* RbK4CuBi2 in R-3m: r²SCAN calculated Eg 0.70 eV
* orthorhombic Pd3Pt3Ta2 in No. 47: PBEsol (remark: without LO-TO splitting) maximum zone-center phonon frequency (no LO-TO splitting) 205 cm-1
* tetragonal HgPb4Te5 in No. 139, (001) biaxial strain, ε = -1%: r²SCAN (remark: doubtful: the average over energy may be far from the value at the Fermi level itself, and can even change the other way) electronic density of states near the Fermi level (within about 0.2 eV) 0.173 states/eV per atom
* hexagonal CoGe2In3Sc3 in No. 189: LDA (remark: doubtful: it includes the strain energy of another functional's geometry) E_form -0.58 eV per atom
* tetragonal AlLa2O6V in No. 123: r²SCAN E_form -3.42 eV per atom
* Zn6Sn in R-3m: LAK (remark: doubtful: it includes the strain energy of another functional's geometry) E_form 0.19 eV per atom
* tetragonal Au2BrCl3Cs3I in No. 119: PET-MAD-S 1.6 (machine-learned potential) lowest zone-center optical phonon frequency (negative if imaginary) -47.47 cm-1
* monoclinic HfO2 in P21/c, -1.5% biaxial strain in the (001) plane: PBEsol (remark: doubtful) hole eff. mass (directional harmonic avg.) 3.042 m₀
* orthorhombic AsNi3Sr4 in No. 25: PBEsol B0 38 GPa
* rhombohedral Pt3Rh2 in No. 166: PET-OMat-S (machine-learned potential) c44 56.17 GPa, Poisson's ratio (Voigt–Reuss–Hill average) 0.355, aggregate compressional wave velocity VP 4.420 km/s, speed of sound (shear waves, polycrystal) 2.098 km/s, Debye temperature derived from elastic moduli 284.9 K
* rhombohedral Ag2Au5 in No. 166: PET-OMat-S (machine-learned potential) B0 119 GPa
* NiCu2 in Cmcm: MACE-MPA-0 (machine-learned potential) B0 147 GPa
* orthorhombic Mo13Nb3 in No. 38: GAM electronic density of states near the Fermi level (within about 0.4 eV) 0.547 states/eV per atom
* monoclinic BaCd2K2Se4 in No. 12: MGGAC effective mass of electrons 0.31 m₀
* tetragonal UNCl (uranium nitride chloride) in No. 129, uniaxial strain ε = +3% along [001]: PBEsol V/N 17.2 Å3/atom [experimental value: unstrained UNCl (P4/nmm): volume 17.97 Å³/atom (diffraction)]
* orthorhombic ordered In0.25Ga0.75P0.25Sb0.75 in No. 25: PET-MAD-S 1.6 (machine-learned potential) E_form -0.23 eV per atom
* monoclinic Co3Ni2Pt in No. 10: LDA electronic density of states near the Fermi level (within about 0.2 eV) 1.226 states/eV per atom, spin polarization P close to the Fermi level -69.32 %, largest local magnetic moment (spin contribution) 1.681 μB
* orthorhombic Ag3Sr in No. 62: HSE06 E_form -0.20 eV per atom
* monoclinic ordered Mg0.2Cd0.4Zn0.4O in No. 5: optB88-vdW (remark: doubtful: it includes the strain energy of another functional's geometry) energy difference ΔE with respect to the I-4m2 ordered configuration -1.761 meV/atom
* monoclinic Al5Cu2NiPt2 in No. 8: HSEsol calculated Eg 0.00 eV
* tetragonal Ge2O8TaY in No. 119, uniaxial strain ∥ [001]: +4.5%, transverse dimensions constant: PBEsol (remark: doubtful) effective mass of electrons 0.44 m₀
* tetragonal ordered In0.8Ga0.2P0.8As0.2 in No. 119: MACE-MPA-0 (machine-learned potential) E_form -0.26 eV per atom
* tetragonal CuNi2Pt12 in No. 87: PBEsol+DMFT calculated Eg 0.00 eV
* gamma-molybdenum monocarbide in No. 187, uniaxial strain ε = -2% along [1-100]: LDA V/N 9.8 Å3/atom